Computed values

- Ga₃N₂P(100) (Imm2), 5.1 Å film: HSE06 surface formation energy 1.18 J/m²
- Zr2Ti3Al3 (F222): MACE-MPA-0 (machine-learned potential) G_Hill 46.46 GPa, Hill-averaged Young's modulus 122.5 GPa, maximum zone-centre vibrational frequency of the computational cell 272.3 cm^-1, mixing enthalpy with respect to Fmmm Ti₅Al₃ and Fmmm Zr₅Al₃ 13.31 meV atom⁻¹, ν (Hill average) 0.318, longitudinal acoustic velocity (polycrystalline average) 6.116 km s⁻¹
- dimagnesium tricarbide (Mg₂C₃) (Pnnm), indium substitutional on magnesium (In_Mg), 1 in 16: r2SCAN+rVV10 substitution energy E_sub 3.15 eV
- WRh2Co, (100) film, about 8 Å thick ({0001} on the underlying hexagonal axes), with Mo for the outermost Co: GAM magnetic moment 0.18 μ_B/atom
- RuCo₄Si₅ (P4/mmm), nickel substitutional on cobalt (Ni_Co) (next to 5 Co, 1 Ru and 8 Si), 1 in 16: PET-OMat-S (machine-learned potential) substitution energy E_sub 0.29 eV
- RhGaSe₃, neutral selenium vacancy defect (Vac_Se) (next to 1 Ga and 3 Rh) in a sheet, 20-atom cell: LDA (remark: doubtful) E_vac − E_VBM 5.40 eV
- AgHg₂GaS₄ (I4̄2m): HSE06 effective mass of electrons 0.12 m0
- W₂Mo₃S₂Se₈, atomically thin sheet: r2SCAN conduction band minimum below the vacuum level 3.99 eV
- ordered PtS₀.₅Se₁.₅ (P3m1), antimony substitutional on platinum (Sb_Pt) (next to 3 S and 3 Se), 1 in 8: LDA mean density of states in a window of roughly ±0.4 eV centred on EF 0.286 states/eV per atom
- Sr₃SeTe₂(100) (Immm), 9.1 Å film: PBEsol E_vac − E_VBM 4.29 eV
- YAgS2 (P2/m): N12 (remark: doubtful: it includes the strain energy of another functional's geometry) heat of formation -1.22 eV atom⁻¹
- In5Ga3Te4Se4 (P3m1), P substituting for Se (site 2 of 4), 1 in 12: rVV10 (remark: doubtful) cell spin magnetic moment 0.333 μB, maximum local spin moment 0.068 μB
- RhCo₃Ni₂Al₆(001) (C2/m), 18.3 Å film: HSEsol magnetic moment 0.31 μ_B/atom
- ZrWCoSi2 (I-4m2): PBEsol+DMFT maximum PM-phase persistent d-shell moment 0.561 μB, largest instantaneous d-shell moment m_inst 1.501 μB
- trilithium tantalate (Li₃TaO₄) (C2/m), (010) surface plane, 4.6 Å film: HISS+SOC theoretical band gap 3.18 eV; vs experiment: bulk Li3TaO4 (alloy, Fm-3m): band gap 4.65 eV
- Mg₂RhSi(101̄0) (P6₃/mmc), 3.6 Å film: PBEsol+DMFT theoretical band gap 0.00 eV
- B2 RhZn(110), 14.7 Å film: PBEsol work function φ 4.95 eV
- Nb₄C₂SiSn (P6̄m2), neutral silicon-on-carbon antisite defect (Si_C), 32-atom cell, from the pure elements: PBEsol energy of formation 2.63 eV
- CuIn₂Sn₂ (C2/c): HSE06 theoretical band gap 0.00 eV
- ZrZn₃ (P6₃/mmc): r2SCAN+SOC mean density of states in a window of roughly ±0.4 eV centred on EF 0.375 states/eV per atom
- LiAuC₂ (P6̄m2): PET-OMAD-S (machine-learned potential) G_Hill 25.30 GPa, Hill-averaged Young's modulus 65.93 GPa, stiffness matrix element C11 33.26 GPa, stiffness matrix element C12 21.15 GPa, stiffness matrix element C13 4.16 GPa, stiffness matrix element C33 640.2 GPa
- Ca₃Pd₂Au₇ (C2/m), zirconium substitutional on calcium (Zr_Ca) (20-fold site), 1 in 9: r2SCAN+SOC (remark: doubtful: it includes the strain energy of another functional's geometry) substitution energy E_sub 1.94 eV
- NiCuAl₃ (P3m1), neutral copper-on-nickel antisite defect (Cu_Ni), 30-atom cell: TPSS mean density of states in a window of roughly ±0.4 eV centred on EF 0.213 states/eV per atom
- Sr2Ca2Zn3 (R-3m), neutral Ca interstitial, 28-atom cell, from the pure elements: PET-OMAD-S (machine-learned potential) energy of formation 0.52 eV